Simulation summary

With GGA-PBEsol, we obtain for marcasite-type RuAs<sub>2</sub> (at 16 GPa) (remark: without LO-TO splitting) a highest optical phonon frequency at Γ of 339 1/cm.
Calculations on a sheet of Al2SeS with GGA-PBEsol yield a harmonic mean of the directional hole effective masses of 2.569 m₀.
With GGA-PBE, we obtain for Al1 As1 In2 Sb2 (Pm, No. 6) a lattice constant a of 7.780 Å, a unit cell dimension b of 4.477 Å, a c lattice constant of 11.01 Å, a crystal density of 4.982 g/cm³, a mean distance to the closest neighbouring atom of 2.669 Å and an interaxial angle β in the conventional cell of 90.08 deg.
With PET-MAD-S 1.6 (machine-learned potential), we obtain for Mo1 S1 Te1 (F-43m, No. 216) an average volume per atom of 22.5 Å³/atom.
With GGA-PBEsol, we obtain for a sheet of BiI3 a theoretical lowest direct band-gap energy E<sub>dir</sub> of 2.653 eV.
With PBE+D3(BJ), we obtain for As1 Ga1 P1 Sb1 (P3m1, No. 156) a theoretical band gap E<sub>g</sub> of 0.00 eV.
With GGA-PBEsol, we obtain for ordered In<sub>0.2</sub>Al<sub>0.8</sub>N (R-3m, No. 166) (-0.75% biaxial strain in the (0001) plane) a static k value of 21.4.
Calculations on an ultrathin sheet of Ag1 Bi1 Cl4 with HSE06@PBE yield an ionization energy of 7.38 eV.
Calculations on O4 Pd1 Sr2 Zn1 (P4/mmm, No. 123) with GGA-PBEsol yield a ΔH<sub>f</sub> of -1.71 eV atom⁻¹.
Calculations on MgWO4 (Cmcm) with PBEsol+U yield a harmonic mean of the directional hole effective masses of 1.458 m₀.
With r²SCAN+D3(BJ), we obtain for C3 Ge4 Si5 (P3m1, No. 156) (at 4 GPa) a lattice constant a of 3.587 Å, a c lattice constant of 17.43 Å, a crystal density of 3.994 g/cm³, a mean distance to the closest neighbouring atom of 2.069 Å, a minimum distance from Ge to its nearest neighbors of 1.976 Å and a maximum distance from Ge to its first-shell neighbors of 2.373 Å.
With GGA-PBE, we obtain for As1 Cl1 Cu2 (P3m1, No. 156) an average volume per atom of 19.3 Å³/atom.
Calculations on ordered Hf<sub>0.5</sub>Ti<sub>0.5</sub>VO<sub>4</sub> (C222, No. 21) (-1% biaxial strain in the (010) plane) with GGA-PBEsol yield a maximum distance from Hf to its first-shell neighbors of 2.116 Å and an out-of-plane strain normal to (010) of 1.594 %.
Calculations on AlPO4 (I-4) (+2% biaxial strain in the (001) plane, other dimensions held) with HSE06@PBE yield a theoretical lowest direct band-gap energy E<sub>dir</sub> of 7.527 eV.
With GGA-PBE, we obtain for ordered Hf<sub>0.25</sub>Zr<sub>0.75</sub>O<sub>2</sub> (C222, No. 21) (+1.5% biaxial strain in the (100) plane) a theoretical band gap E<sub>g</sub> of 3.97 eV.
With PET-MAD-S 1.6 (machine-learned potential), we obtain for ordered Sc<sub>0.625</sub>Al<sub>0.375</sub>N (P3m1, No. 156) a Hill shear modulus of 54.95 GPa, a Hill Young's modulus E<sub>H</sub> of 147.7 GPa, a stiffness matrix element C11 of 244.8 GPa, a stiffness matrix element C12 of 120.9 GPa, a stiffness matrix element C13 of 136.8 GPa and a stiffness matrix element C33 of 165.3 GPa.
With optB88-vdW, we obtain for Sr2MnCoO6 (Fm-3m) a total magnetic moment per atom of 0.49 μ_B/atom.
Calculations on ordered CaZr<sub>0.5</sub>Ti<sub>0.5</sub>O<sub>3</sub> (I4/m, No. 87) (on the lattice of Sr2ZrTiO6) with GGA-PBE yield a mean distance to the closest neighbouring atom of 2.119 Å and a mean distance between the calcium site and the 12 closest atoms of 2.874 Å.
Calculations on HAlO2 (Pa-3) (+1.6% uniaxial strain along [001]) with GGA-PBE yield an electron effective mass of 0.37 m₀.
With SCAN, we obtain for Ge3 Ti3 V2 (P6<sub>3</sub>/mcm, No. 193) (remark: doubtful: it includes the strain energy of another functional's geometry) a ΔH<sub>f</sub> of -0.71 eV atom⁻¹.
Calculations on La1 O6 Ti2 Y1 (P4/mmm, No. 123) (at 6 GPa) with DFT-LDA yield a DOS within ~0.2 eV of E<sub>F</sub> of 0.350 states/eV per atom.
With r²SCAN, we obtain for α-Ga2O3 (R-3c) (+1% uniaxial strain along [0001]) a lattice constant a of 4.987 Å, a c lattice constant of 13.61 Å, a crystal density of 6.372 g/cm³, a mean distance to the closest neighbouring atom of 1.935 Å, a minimum distance from O to its nearest neighbors of 1.935 Å and a maximum distance from O to its first-shell neighbors of 2.079 Å. Measurements on unstrained Ga2O3 (α (corundum type), R-3c) find a = 4.979, c = 13.429 Å (297 K, X-ray diffraction). Measurements on unstrained Ga2O3 (α (corundum), R-3c) find a density of 6.4762 g/cm³ (297 K, X-ray density).
With HSE06@PBE, we obtain for a sheet of HfZrS4 an ionization energy of 6.89 eV.
With PET-OMat-S (machine-learned potential), we obtain for C3 Pb1 (P-4m2, No. 115) (on the lattice of SnC3) a B<sub>0</sub> of 233 GPa.
Calculations on Ba2 Te4 Zr1 (I4/mmm, No. 139) with MACE-MPA-0 (machine-learned potential) yield a ΔH<sub>f</sub> of -1.36 eV atom⁻¹.
With r²SCAN, we obtain for Ca2 O4 Ru1 (Cmce, No. 64) (+1% biaxial strain in the (001) plane) a total magnetic moment per atom of 0.29 μ_B/atom.
With GGA-PBEsol, we obtain for Al6 Nb1 W1 (Cmmm, No. 65) a B<sub>0</sub> of 144 GPa.
With r²SCAN, we obtain for ZnRh2O4 (Fd-3m) (remark: doubtful) a ΔH<sub>f</sub> of -1.18 eV atom⁻¹.
Calculations on ordered Ti<sub>0.5</sub>Hf<sub>0.5</sub>O<sub>2</sub> (F-43m, No. 216) (+1% biaxial strain in the (001) plane, other dimensions held) with r²SCAN yield a theoretical band gap E<sub>g</sub> of 4.47 eV. As measured, Ti0.5Hf0.5O2 (orthorhombic, Pbcn) has an optical gap of 3.42 eV (film, as deposited, indirect allowed transition, XPS Hf:Ti 0.48:0.52, optical absorption).
Calculations on ordered Cd<sub>0.8</sub>Zn<sub>0.2</sub>S<sub>0.6</sub>Se<sub>0.4</sub> (R3m, No. 160) (+2.4% biaxial strain in the (0001) plane, other dimensions held) with GGA-PBEsol yield an electron effective mass of 0.08 m₀.
With DFT-LDA, we obtain for Fe1 Pt3 (P4/mmm, No. 123) (+1.6% uniaxial strain along [001]) a DOS within ~0.4 eV of E<sub>F</sub> of 1.018 states/eV per atom and a largest local magnetic moment (spin contribution) of 3.081 μ_B. Measurements on unstrained Fe1 Pt3 (Cu3Au type, Pm-3m) find an ordered moment of 3.3 μB (for Fe, 0 K, saturation moment).
Calculations on Cl1 H1 Sr1 (P6<sub>3</sub>/mmc, No. 194) with r²SCAN yield an average volume per atom of 19.9 Å³/atom. Experiment gives Cl1 H1 Sr1 (P4/nmm) a volume of 19.55 Å³/atom (diffraction).